| Compound | Symmetry | Case | observed | Theory | Result |
|---|---|---|---|---|---|
| PdSn | Pnma | compare: mixture | volume 18.74 Å³/atom (diffraction) | RPBE | RPBE equilibrium volume 20.53 Å3/atom; ΔE_f (RPBE) -0.487 eV per atom |
| Ca4O4Ta | #129 | - | - | r2SCAN | E_form -2.75 eV per atom |
| niobium digermanide (NbGe2) | #180 | - | - | r²SCAN+rVV10 | net magnetic moment μ 0.00 μB per atom |
| LiZn2InS4 | I-4 | (103) surface | - | r²SCAN+rVV10 | surface energy σ 0.79 J m⁻² |
| double perovskite Ba2MoNiO6 | - | ion: O, by: vacancy, directions: 3 | - | a learned potential (on structures that it relaxed and DFT didn't) | E_m(V_O) for 3D percolation (MLIP) 1.40 eV |
| AuO6SbW | #5 | - | - | r²SCAN+U | E_form -1.42 eV per atom |
| AlAs2Ca3LiS2 | #10 | - | - | r²SCAN+rVV10 | B_0 60 GPa |
| GaInO3 | #160 | - | - | the study of doping limits (r²SCAN, against HSE06's band edges) | p-type doping limit above the VBM 1.14 eV; upper limit of the Fermi level under n-type doping, measured down from the CBM -1.74 eV |
| Ag2HgGeSe2S2 | C2 | (001) surface | - | r²SCAN+rVV10 | surface energy σ 0.42 J m⁻² |
| GeSi | I-4m2 | - | - | r2SCAN | volume 21.4 Å3/atom |
| PbLu15Ti16O56 | Cm | - | - | HSE06 | theoretical electronic band gap 2.09 eV |
| (0 0 1) Ba5F2Hf2In2O11 surface | #139 | - | - | r2SCAN | ionization energy 3.46 eV |
| Na3Ni2O6 | C2/m | - | - | r2SCAN | D_calc 4.21 g cm⁻³; energy above the lowest-energy combination of other phases 144 meV per atom; cohesive energy 3.82 eV per atom; density of states at the Fermi level 0.41 per eV per atom |
| BeCMg | #129 | - | - | r2SCAN | net magnetic moment μ 0.00 μB per atom |
| ScInAl2O6 | P-3m1 | - | - | DD-RSH-CAM with spin-orbit coupling | theoretical electronic band gap 5.98 eV |
| Ca3AsN | Pnma | - | volume 21.45 Å³/atom (diffraction) | r²SCAN+rVV10 | volume 21.1 Å3/atom |